GaAlN2 (P3m1) by rSCAN -> calculated Eg (direct) 3.534 eV
HfZrTa2O8 (Pmmm) by MACE-MPA-0 (machine-learned potential) -> G_Hill 70.16 GPa, E_VRH 190.2 GPa
Mg2ZrTiO6 (Fm-3m) by GGA-PBEsol (remark: doubtful) -> directionally averaged hole effective mass (harmonic mean) 1.531 m_e
InHF2 (P4/mmm), (001) plane strained biaxially by +3%, remaining dimensions unchanged by GGA-PBE (remark: without LO-TO splitting) -> maximum zone-center phonon frequency (no LO-TO splitting) 1695 cm-1
Bi2RuFeO6 (R3), +2.4% uniaxial strain along [0001] by GGA-PBEsol -> V/N 12 Å^3/atom
Mn2BiSb2O7 (Cmc21) by PBE+U -> V/N 14 Å^3/atom
Ga3AlO6 (R32), R32 ordering, 38% unlike pairs by revPBE (remark: doubtful: it includes the strain energy of another functional's geometry) -> E_f -1.9 eV atom⁻¹
HfTi3O8 (P2), (001) in-plane biaxial strain of +1% by PET-OMAD-S+D3(BJ) (machine-learned potential) -> V/N 11 Å^3/atom
Y2ScGaO6 (R3) by GGA-PBEsol -> calculated Eg (direct) 4.314 eV
SiCO4 (P21), (001) in-plane biaxial strain of -1.2% by GGA-PBEsol -> lattice constant a 4.424 Å, unit cell dimension b 4.218 Å, lattice constant c 6.250 Å, D_calc 2.964 g/cm3, mean distance to the closest neighbouring atom 1.458 Å, shortest O–neighbor distance in the first coordination shell 1.369 Å
MgSiN2 (magnesium silicon nitride) (P3m1), (0001) plane strained biaxially by +1.5%, remaining dimensions unchanged by RPBE -> calculated Eg (direct) 1.208 eV; vs lab value: MgSiN2 (Pna21): smallest direct gap = 6.35 eV (film, optical transmittance)
AlN (aluminum nitride), (11-20) plane strained biaxially by +2.4%, remaining dimensions unchanged by GGA-PBEsol (remark: without LO-TO splitting) -> maximum zone-center phonon frequency (no LO-TO splitting) 677 cm-1; vs lab value: AlN (F-43m): highest zone-centre phonon = 646 cm⁻¹ (film, infrared spectroscopic ellipsometry)
Ir2P (diiridium phosphide) (Fm-3m) by LDA -> electronic DOS in a window of about ±0.2 eV centered on the Fermi energy 0.308 states/eV per atom, mean Fermi speed 9.683 10⁵ m/s
SiO2 (silicon dioxide) (P6322) by HSE06@PBE -> calculated energy band gap 7.2 eV; vs lab value: SiO2 (phase not stated): band gap = 9.0 eV (indirect)
Li2PbGeS4 (I-4), (001) in-plane biaxial strain of -1% by GGA-PBEsol -> perpendicular strain ε⊥ along the (001) normal 1.299 %
Mg3ZnSe4 (P3m1) by GGA-PBE (remark: doubtful: it includes the strain energy of another functional's geometry) -> E_f -1.1 eV atom⁻¹
MgZn3O4 (Pm) by BLYP -> ΔE vs. Cc order 0.134 meV per atom
1T-Li2MnO2, uniaxial [0001] strain of +1.5%, laterally clamped by LDA -> net magnetization 1.0 μB/atom
Li2AsPS6 (Cm), (100) plane strained biaxially by +3%, remaining dimensions unchanged by PBE+SOC (remark: doubtful) -> directionally averaged hole effective mass (harmonic mean) 1.089 m_e
cubic MgPb2TeO6 by GGA-PBEsol -> E_f -1.5 eV atom⁻¹
BaMnPAs (I4/mmm), at 2 GPa by GGA-PBEsol -> calculated energy band gap 0.0 eV
CsPbCl3 (cesium lead trichloride) (R3m) by GGA-PBEsol (remark: without LO-TO splitting) -> maximum zone-center phonon frequency (no LO-TO splitting) 140 cm-1
Mn2CuAgIn8 (P422) by GGA-PBE -> net magnetization 0.0 μB/atom
HfGeTi2O8 (P2), (001) plane strained biaxially by +2.4%, remaining dimensions unchanged by r²SCAN -> mean in-plane stress σ∥ (positive = tensile) 10.32 GPa